At the DFT-PBEsol level, ZnGeN2 (R3m) (+2% strain applied along the [0001] axis) shows an E_strained − E_unstrained of 3.860 meV/atom and a tension-positive uniaxial stress of 5.522 GPa.
According to PBEsol+D3, Al3As2Sb (I-4m2) (Imm2-ordered) has a calculated electronic band gap of 1.12 eV.
At the DFT (LDA) level, LaB6 (Pm-3m) shows a formation energy of -0.57 eV atom⁻¹. In experiments on it, the formation enthalpy is -400.4 kJ/mol, or -0.5928 eV/atom (298 K, solution calorimetry in Pt).
At the HSE06@PBE level, fluorite-type SiO2 (Fm-3m) shows a calculated minimum direct band gap of 3.616 eV. Measurements on SiO2 (P42/mnm) find an optical gap of 8.75 eV (single crystal, 290 K, optical absorption threshold).
According to DFT-r2SCAN, Nb (Im-3m) has a density of states within about 0.2 eV of the Fermi energy of 1.454 states/eV per atom and a mean magnitude of the group velocity on the Fermi surface of 5.852 10⁵ m/s.
According to LAK, CuCo2O2S2 (Imma) (remark: doubtful) has a density of states within about 0.4 eV of the Fermi energy of 0.431 states/eV per atom.
At the DFT-HSE06 level, Hf2N2O (C2/c) (-1% biaxial strain in the (001) plane) shows a calculated minimum direct band gap of 3.283 eV.
At the DFT-PBEsol level, zinc blende AlAs shows an average volume per atom of 23.0 Å³/atom. As measured, AlAs (F-43m) has a volume of 22.67 Å³/atom (diffraction).